Computed values

| compound | symmetry | functional | result | measured |
|---|---|---|---|---|
| CuCl2 | #15 | r²SCAN+rVV10 | volume 20.3 Å³ per atom | CuCl2 (C2/m): volume = 21.92 Å³/atom (diffraction) |
| CsSnBr3 | C2/m | r²SCAN+rVV10 | volume 37.3 Å³ per atom | - |
| CaCu2S2 | P-3m1 | HSE06 | volume 17.5 Å³ per atom | - |
| La2AgIn | Fm-3m | r²SCAN | volume 29.8 Å³ per atom | - |
| Ag2MgO3 | #119 | r²SCAN | formation energy -1.02 eV per atom | - |
| VRuPt | #141 | r²SCAN | volume 14.0 Å³ per atom | - |
| KNi2Te2 | #139 | LDA | density 6.26 g/cm³; states at Fermi level 0.82 per eV per atom | - |
| Ba2CoGeO6 | P21 | r²SCAN+U | density 4.91 g/cm³ | - |
| ReAl | #129 | r²SCAN | bulk modulus 238 GPa | - |
| Ag2P2O7 | C2/m | r²SCAN | computed band gap 0.70 eV | - |
| MoN | #194 | derived from the RPA on formation and cohesion (on PBEsol's orbitals) | formation energy per N atom by the RPA -0.76 eV | - |
| LiFe2SbO6 | #43 | r²SCAN+U | largest atomic moment 3.98 μB; magnetisation 0.00 T; lead of parallel spins over the best other order -15 meV per magnetic atom | - |